Calculated properties

PBE+rVV10L gives boron nitride (P63/mmc, #194) a mean atomic volume of 9.4 Å3/atom. Experiment gives it a volume of 9.04 Å³/atom (diffraction).
DFT-PBEsol predicts that Cl6CrK3Na (R-3m, #166) (at 8 GPa) has a mean atomic volume of 21.7 Å3/atom.
GFN1-xTB (tight binding) gives indium monophosphide (P63/mmc, #194) a mean atomic volume of 20.6 Å3/atom. Experiment gives InP (F-43m) a volume of 25.27 Å³/atom (diffraction).
PET-OMat-S (machine-learned potential) predicts that Al7Co2Cu3Ru2 (P4mm, #99) (biaxial ε_∥ = +0.8%, (001) plane) has a mean atomic volume of 13.0 Å3/atom.